Computed values

orthorhombic Cr₂Mn [No. 63], -1.6% biaxial strain in the (010) plane; GGA-PBEsol (remark: without LO-TO splitting); highest zone-center phonon frequency: 342 cm-1
SiC [C2/m], -3.6% uniaxial strain along [100], other dimensions held; GGA-PBEsol (remark: without LO-TO splitting); highest zone-center phonon frequency: 1047 cm-1; vs observed: unstrained SiC (3-layer polytype, F-43m): highest zone-centre phonon 795 cm⁻¹ (Raman)
K2AlInO4 [P2/m]; r²SCAN+D3(BJ) (remark: without LO-TO splitting); highest zone-center phonon frequency: 576 cm-1
orthorhombic Ag₂POF₅ [No. 44], on the lattice of Ag2AsOF5; GGA-PBEsol (remark: without LO-TO splitting); highest zone-center phonon frequency: 882 cm-1
monoclinic RbPCl₆ [No. 12]; GGA-PBEsol (remark: without LO-TO splitting); highest zone-center phonon frequency: 449 cm-1
half-Heusler ScAuPb; r²SCAN (remark: without LO-TO splitting); highest zone-center phonon frequency: 182 cm-1
elemental silicon-III, +1.5% uniaxial strain along [001]; GFN1-xTB (tight binding) (remark: without LO-TO splitting); highest zone-center phonon frequency: 381 cm-1; vs observed: unstrained Si (diamond, Fd-3m): highest zone-centre phonon 15.56 THz (Raman spectroscopy)
Hg3NI3 [Pm]; GGA-PBEsol (remark: without LO-TO splitting); highest zone-center phonon frequency: 495 cm-1